C$_{4}$H$_{9}$Cl$_{2}$F$_{3}$O$_{3}$PTeSb [P2$_{1}$/c]; r²SCAN+D3(BJ) (remark: doubtful: two programs disagree under rVV10); lattice constant a: 11.55 Å; lattice constant b: 10.18 Å
Fe$_{3}$AlN$_{4}$ [R3m], -1.2% biaxial strain in the (0001) plane; PBEsol; lattice constant a: 2.973 Å; lattice constant c: 29.61 Å; density: 5.506 g/cm³; mean distance to the nearest neighbour: 1.804 Å; shortest distance from Al to its first shell of neighbours: 1.819 Å; longest distance from Al to its first shell of neighbours: 1.918 Å
C$_{10}$H$_{20}$N$_{6}$NiO$_{8}$S$_{2}$ [P$\bar{1}$], at 1 GPa; rVV10; lattice constant a: 6.330 Å; lattice constant b: 8.190 Å; lattice constant c: 8.843 Å; density: 1.922 g/cm³; mean distance to the nearest neighbour: 1.165 Å; shortest distance from S to its first shell of neighbours: 1.732 Å; vs experiment: C10H20N6NiO8S2 (P-1): a = 6.389, b = 8.488, c = 8.948 Å (293 K, X-ray diffraction, on the paper's own axes)
BaGa$_{4}$O$_{7}$ [Pmn2$_{1}$], +0.5% biaxial strain in the (001) plane; HSE06; lattice constant a: 13.33 Å; lattice constant b: 5.331 Å; lattice constant c: 5.048 Å; density: 4.890 g/cm³; mean distance to the nearest neighbour: 1.884 Å; shortest distance from O to its first shell of neighbours: 1.809 Å
ScSiGeTaO$_{8}$ [I$\bar{4}$m2], +0.8% biaxial strain in the (001) plane; r2SCAN; lattice constant a: 6.608 Å; lattice constant c: 6.023 Å; density: 5.740 g/cm³; mean distance to the nearest neighbour: 1.752 Å; shortest distance from Ge to its first shell of neighbours: 1.737 Å; longest distance from Ge to its first shell of neighbours: 1.737 Å
CdSnAs$_{2}$ (cadmium tin arsenide) [Ama2], -1.5% biaxial strain in the (001) plane; r2SCAN; lattice constant a: 8.557 Å; lattice constant b: 8.537 Å; lattice constant c: 12.35 Å; density: 5.608 g/cm³; mean distance to the nearest neighbour: 2.600 Å; shortest distance from Sn to its first shell of neighbours: 2.535 Å; vs experiment: unstrained CdSnAs2 (I-42d): density 5.66 g/cm³ (298 K, pycnometry)
InAl$_{5}$PAs$_{5}$ [Pmm2]; r2SCAN; lattice constant a: 4.034 Å; lattice constant b: 4.043 Å; lattice constant c: 17.14 Å; density: 3.893 g/cm³; mean distance to the nearest neighbour: 2.455 Å
MoP [P-6m2]; r2SCAN; lattice constant a: 3.235 Å; lattice constant c: 3.181 Å; density: 7.310 g/cm³; mean distance to the nearest neighbour: 2.453 Å; shortest distance from Mo to its first shell of neighbours: 2.453 Å; longest distance from Mo to its first shell of neighbours: 2.453 Å; vs experiment: a = 3.23, c = 3.2 Å (WC type), density 7.5 g/cm³
Nb2Co [P-3m1], -1% biaxial strain in the (0001) plane; PBEsol; lattice constant a: 4.354 Å; lattice constant c: 5.439 Å; density: 9.102 g/cm³; mean distance to the nearest neighbour: 2.654 Å; shortest distance from Nb to its first shell of neighbours: 2.643 Å; longest distance from Nb to its first shell of neighbours: 3.157 Å
Mn$_{3}$Co$_{2}$Ni$_{7}$ [Pmmm]; PBEsol; lattice constant a: 3.466 Å; lattice constant b: 3.505 Å; lattice constant c: 10.52 Å; density: 9.018 g/cm³; mean distance to the nearest neighbour: 2.459 Å; shortest distance from Mn to its first shell of neighbours: 2.450 Å
Sn$_{3}$Si$_{2}$GeN$_{8}$ [Cm], at 10 GPa; r2SCAN; lattice constant a: 10.23 Å; lattice constant b: 5.976 Å; lattice constant c: 5.905 Å; density: 6.713 g/cm³; mean distance to the nearest neighbour: 1.888 Å; shortest distance from Ge to its first shell of neighbours: 1.903 Å
TiS$_{2}$ (titanium disulfide) [R$\bar{3}$m]; r²SCAN+D3(BJ); lattice constant a: 3.404 Å; lattice constant c: 18.67 Å; density: 2.978 g/cm³; mean distance to the nearest neighbour: 2.416 Å; shortest distance from Ti to its first shell of neighbours: 2.416 Å; longest distance from Ti to its first shell of neighbours: 2.416 Å; vs experiment: TiS2 (P-3m1): density 3.22 g/cm³ (293 K)